Crystal; Symmetry; System; Method; Result; lab value
GaNbC2; P3m1; -; rSCAN; N(E) within ~0.4 eV of E_F 0.276 states/eV per atom; -
NbW2C2N; P3m1, no. 156; -; DFT-LDA; volume per atom 10 Å³ per atom; -
MgCd3S2Se2; Cm, no. 8; -1% equibiaxial strain in (001); DFT (PBEsol); "maximum first-shell bond length around sulfur 2.560 angstrom; strain component in the direction normal to (001) 1.280 %"; -
Cd5S3Se2; R3m, no. 160; +1% equibiaxial strain in (0001); DFT (PBEsol); volume per atom 26 Å³ per atom; -
rock-salt PbTe; Fm-3m; +2.4% biaxial strain in the (111) plane; DFT (PBEsol); volume per atom 34 Å³ per atom; unstrained PbTe (Fm-3m): volume 33.60 Å³/atom (diffraction)
TaNbO5; I4mm, no. 107; pressurized to 4 GPa; DFT (PBEsol); volume change -2.613 %; -
magnesium aluminate spinel; -; -1% equibiaxial strain in (001); HSE06@PBE; calculated min. direct gap 7.158 eV; -
BaPd5; P6/mmm, no. 191; -; DFT (PBEsol); N(E) within ~0.2 eV of E_F 0.894 states/eV per atom; -